Computed values

LuMgNO in P4/mmm, no. 123, (110) in-plane biaxial strain of +2%
functional: PBEsol
lowest optical phonon at the zone centre (negative if imaginary): 86.58 cm⁻¹

LaPdAg2 in R3m, on the lattice of LaPdCu2
functional: HSE06
lowest optical phonon at the zone centre (negative if imaginary): 85.40 cm⁻¹

HfTiS4 in P-3m1
functional: rVV10
lowest optical phonon at the zone centre (negative if imaginary): -74.75 cm⁻¹

AlBNP in Pmm2, no. 25, +1.2% uniaxial strain parallel to [001]
functional: LDA
density of states within about 0.2 eV of the Fermi level: 0.170 states/eV per atom
mean Fermi velocity: 8.374 10⁵ m/s
energy relative to the unstrained cell: 1.040 meV/atom
uniaxial stress, positive in tension: 2.463 GPa

ZrSn₂S₄Se₂ in P3m1, no. 156, +3% uniaxial strain parallel to [112̄0]
functional: MACE-MPA-0+D3(BJ) (machine-learned potential)
lowest optical phonon at the zone centre (negative if imaginary): 21.00 cm⁻¹

NaH₂N in P4̄2₁m, no. 113, (001) in-plane biaxial strain of -0.5%
functional: r2SCAN+D3(BJ)
remark: without LO-TO splitting
highest zone-center phonon: 3391 cm⁻¹
experiment: unstrained NaH2N (Fddd): highest zone-centre phonon = 3258 cm⁻¹ (powder, 295 K, Raman spectroscopy)

δ′-dititanium nitride, (100) in-plane biaxial strain of -3%
functional: HSE06
calculated band gap: 0.00 eV

Y₂AgGe (yttrium silver germanide) in Amm2, no. 38
functional: PBEsol
transverse speed of sound in a polycrystal: 2.534 km/s
elastic Debye temperature: 294.1 K

gallium arsenate (GaAsO₄) in Cmmm, no. 65, same cell size and shape as AlAsO₄
functional: TPSSh
calculated smallest direct gap: 2.795 eV

α-Bi2O3 in P21/c, +1.6% biaxial strain in the (001) plane, other dimensions held
functional: CHGNet 0.3.0+D3(BJ) (machine-learned potential)
remark: doubtful: it relaxed to a cell whose proportions differ from the given one's by over 8%
energy relative to the unstrained cell: 2.990 meV/atom
mean in-plane stress, positive in tension: 1.754 GPa

MgLi2SnTe4 in I-4, at 3 GPa
functional: PBEsol
remark: without LO-TO splitting
highest zone-center phonon: 396 cm⁻¹

NbPdAl in P63/mmc, on the lattice of NbPdGa
functional: r2SCAN
mean distance to the nearest neighbour: 2.627 Å
mean distance from the Al site to its 11 nearest neighbours: 2.787 Å

1T-zirconium ditelluride in P3̄m1, no. 164, +4.5% uniaxial strain parallel to [11̄00]
functional: r2SCAN+rVV10
density of states within about 0.2 eV of the Fermi level: 0.192 states/eV per atom
mean Fermi velocity: 3.543 10⁵ m/s

InGa₄P₂As₃ in R3m, no. 160, +2.4% (0001) biaxial strain, out-of-plane dimension fixed
functional: r2SCANh
calculated band gap: 1.20 eV

Zr3Si3N8 in R-3m
functional: optB86b-vdW
hole mass (harmonic mean over directions): 0.646 m_e
energy of mixing from Si3N4 and Zr3N4 in the Fd-3m structure: 288.0 meV/atom

Be₂Hg₂STe₃ in Pmm2, no. 25
functional: PET-MAD-S 1.6 (machine-learned potential)
lowest optical phonon at the zone centre (negative if imaginary): 14.57 cm⁻¹